DFT results

orthorhombic Sr2Ge in Pnma was studied in HSE06 hybrid DFT, where its atomic volume equals 34 A^3/atom. In the lab, it shows a volume of 33.67 Å³/atom (diffraction).
the V₈Ga (101̄0) surface in R3̄ was studied in r2SCAN meta-GGA, where its work function equals 4.6 eV.
Tl-1201 (TlSr2CuO5) in P4/mmm was studied in r2SCAN meta-GGA, where its maximum local magnetic moment equals 0.08 μ_B, its Js equals 0.01 T and its magnitude of the spin polarisation P at the Fermi energy equals 31 %.
Fe₃Co₄Al in P4/mmm was studied in r2SCAN meta-GGA, where its E_f equals -0.3 eV atom⁻¹.
Within r2SCAN+rVV10, CsLiCdTe2 in I-4m2 is found to have an E_f of -1.1 eV atom⁻¹.
LiVSiO₄ in Cmcm was studied in PBEsol+U+V (each end's U and V by linear response), where its average voltage for full Li extraction (PBEsol+U+V) equals 3.85 V.
Within r2SCAN meta-GGA, the (100) facet of YPtSb (yttrium platinum antimonide) in F4̄3m is found to have a work function of 3.8 eV.
La4O4Se3 in Amm2 was studied in evGW0, where its theoretical VBM–CBM gap equals 2.9 eV. In the lab, it shows a band gap of 1.89 eV (diffuse reflectance).
the K₂Na₄Be₂O₅ (101) surface in P4₂/mnm was studied in r2SCAN meta-GGA, where its ionisation energy equals 3.1 eV.
Within r2SCAN meta-GGA, Sc₄GeTe₂ in I4̄2d is found to have a theoretical VBM–CBM gap of 0.0 eV.
Within r2SCAN meta-GGA, Ba3Ir2O7 in I4/mmm is found to have a net magnetic moment μ of 0.0 μ_B/atom.
NaScHfO₄ in Pmc2₁ was studied in r2SCAN meta-GGA, where its E_f equals -3.4 eV atom⁻¹.
Ti₃Zn₂Ga in Cmmm was studied in r2SCAN meta-GGA, where its E_f equals -0.4 eV atom⁻¹.
BaCaZr2O6 in Imm2 was studied in HSE06 hybrid DFT, where its theoretical VBM–CBM gap equals 5.2 eV.
Within the RPA on the spins' coupling (on r2SCAN+U's orbitals), iron metagermanate clinopyroxene in C2/c (remark: too small to rank the orders) is found to have a RPA energy gain of ferromagnetic over antiparallel alignment of -2 meV per magnetic atom.
Fe5Ga2Si in I4/mmm was studied in r2SCAN meta-GGA, where its B0 equals 154 GPa.
Ti₆GeN in R3̄m was studied in PBEsol+DMFT at 600 K with a fixed double counting, paramagnetic, where its PM-state E_gap (DMFT) equals 0.0 eV, its DMFT mass enhancement equals 1.21, its linear specific-heat coefficient γ (DMFT, per f.u.) equals 10.9 mJ/(mol K²), its largest instantaneous local magnetic moment along one axis from DMFT equals 1.62 μ_B and its largest long-lived local moment of the paramagnet along a single axis from dynamical mean-field theory equals 0.12 μ_B.
LiCaNiH₆ in F4̄3m was studied in r2SCAN meta-GGA, where its B0 equals 48 GPa.
La₃GdO in Pm3̄m was studied in r2SCAN meta-GGA, where its net magnetic moment μ equals 0.0 μ_B/atom.
Within r2SCAN meta-GGA, Th2S3-type Ti2O3 in Pnma is found to have a net magnetic moment μ of 0.0 μ_B/atom.
Mg₇SiN₆ in Ibam was studied in r2SCAN meta-GGA, where its E_f equals -1.0 eV atom⁻¹.
TlPaO₃ in Pm3̄m was studied in r2SCAN meta-GGA, where its net magnetic moment μ equals 0.0 μ_B/atom.
B2 YAl was studied in r2SCAN meta-GGA, where its E_f equals -0.4 eV atom⁻¹.
Within HSE06 fit to orders, BaFe2O4 in Cmc21 (transition: Néel) is found to have a Néel temperature in the mean-field approximation from a fit to HSE06 energies of magnetic configurations of 1257 K, a Curie-Weiss temperature from HSE06 energy mapping of -1269 K, a width of the magnon spectrum from mapping HSE06 energies of magnetic orders onto a spin model of 131 meV and a magnon speed from a fit to HSE06 energies of magnetic configurations of 36.3 km s⁻¹.
stibioclaudetite (SbAsO₃) in P2₁/c was studied in derived from diffusion Monte Carlo on cohesion (with LDA's fixed nodes) and from the RPA on formation and cohesion (on r2SCAN's orbitals), where its cohesive energy missed by the RPA equals 0.09 eV atom⁻¹.
Within r2SCAN meta-GGA, CrCoIr₂ in Pmm2 is found to have an atomic volume of 13 A^3/atom.
Within r2SCAN meta-GGA, clinopyroxene MgGeO3 in C2/c is found to have an atomic volume of 11 A^3/atom. In experiments on it, the volume is 10.88 Å³/atom (293 K, diffraction).
Within r2SCAN meta-GGA, spinel CuAl₅S₈ is found to have a B0 of 98 GPa.
Within HSE06 hybrid DFT, pyrochlore Y₂Mn₂O₇ is found to have an atomic volume of 11 A^3/atom. Experimentally, Y2Mn2O7 (Fd-3m) has a volume of 11.06 Å³/atom (298 K, diffraction).
the Cr₃MnAl₂ (110) surface in P4mm was studied in r2SCAN meta-GGA, where its work function equals 4.6 eV.
SrSn3Te4 in P4/mmm was studied in r2SCAN+rVV10, where its B0 equals 41 GPa.
Within r2SCAN+U, SnVO2 in C2/m (remark: the magnetic order is undecided) is found to have a maximum local magnetic moment of 1.54 μ_B, a Js of 0.00 T, a magnitude of the spin polarisation P at the Fermi energy of 0.00 % and a FM stabilisation energy against the most favourable competing order of -2 meV per magnetic atom.